Simulation summary

crystal & symmetry & system & measured & method & remark & result \\
\hline
MgZn$_{2}$O$_{3}$ & P3m1, #156 & 16 GPa & MgZn2O3 (alloy, P63mc): band gap = 3.99 eV (film, optical transmission) & HSE06@PBE & - & calculated band gap 3.35 eV \\
CuSbTe2 & R3m & - & - & PET-OMAD-S (machine-learned potential) & - & energy of formation 0.13 eV/atom \\
Sn$_{3}$GeSi$_{2}$N$_{8}$ & Pm, #6 & +1.5% (001) biaxial strain & - & PBEsol & doubtful & hole mass (harmonic mean over directions) 1.805 m_e \\
Ga2In2PSb3 & R3m & - & - & PBEsol & - & density of states within about 0.2 eV of the Fermi level 0.091 states/eV per atom \\
Ho$_{2}$Mn$_{15}$In$_{2}$ & R$\bar{3}$m, #166 & - & - & PBE & - & volume 14.2 Å³/atom \\
CsCl-type InSe & Pm$\bar{3}$m, #221 & - & - & PBE & - & volume 24.3 Å³/atom \\
Al$_{5}$P$_{2}$As$_{2}$Sb & Imm2, #44 & - & - & PBEsol & - & mean electron mass 0.35 m_e \\
SnSi$_{5}$C$_{3}$Ge$_{3}$ & P3m1, #156 & -0.5% [0001] uniaxial strain & - & PBE & - & density of states within about 0.4 eV of the Fermi level 0.125 states/eV per atom; energy relative to the unstrained cell 0.334 meV/atom; uniaxial stress, positive in tension -1.247 GPa \\